First-principles data

LDA gives Sr$_2$AgGa$_3$ (No. 187) a cell volume per atom of 24.0 Å³ per atom.
LDA predicts that WSTe (R3m) (at 1 GPa) has a cell volume per atom of 19.9 Å³ per atom.
PBEsol predicts that orthorhombic OsB2 (Pmmn) has a cell volume per atom of 9.1 Å³ per atom. In the lab, it shows a volume of 9.18 Å³/atom (diffraction).
PET-OMat-S (machine-learned potential) gives NiCuAl (No. 63) (-1.2% biaxial strain in the (010) plane) a cell volume per atom of 11.8 Å³ per atom.
r2SCAN gives AuPbTeF (No. 129) (at 6 GPa) a cell volume per atom of 20.6 Å³ per atom.
TPSS predicts that Zr$_3$Ag (No. 223) has a cell volume per atom of 21.1 Å³ per atom. When Zr3Ag (P4/mmm) is measured, the volume is 20.78 Å³/atom (diffraction).
SevenNet-0 (machine-learned potential) predicts that MgGaAlSe$_2$Te$_2$ (No. 1) has a cell volume per atom of 29.3 Å³ per atom.
HSE06 gives BaAg$_2$SiS$_2$Te$_2$ (No. 5) (+0.8% biaxial strain in the (001) plane) a cell volume per atom of 28.4 Å³ per atom.
LDA gives Mg$_5$S$_3$Se$_2$ (No. 8) (+2.4% biaxial strain in the (001) plane) a cell volume per atom of 23.6 Å³ per atom.
r2SCAN gives In$_2$B$_4$N$_3$P$_3$ (No. 21) a cell volume per atom of 11.8 Å³ per atom.
HISS predicts that HgSnS$_2$ (No. 166) has a cell volume per atom of 22.3 Å³ per atom.
r2SCAN gives Cu$_2$HgGeTeS$_2$Se (No. 8) a cell volume per atom of 22.8 Å³ per atom.
r2SCAN gives CaTe (No. 194) a cell volume per atom of 32.9 Å³ per atom. Experimentally, CaTe (Fm-3m) has a volume of 31.93 Å³/atom (diffraction).
HSE06 gives NaZnAsO$_4$ (No. 82) a cell volume per atom of 15.2 Å³ per atom.
PET-OMat-S (machine-learned potential) predicts that SnZrSe$_4$ (No. 82) has a cell volume per atom of 34.8 Å³ per atom.
r2SCAN-L predicts that Cs$_2$AgRhF$_6$ (No. 225) has a cell volume per atom of 17.3 Å³ per atom.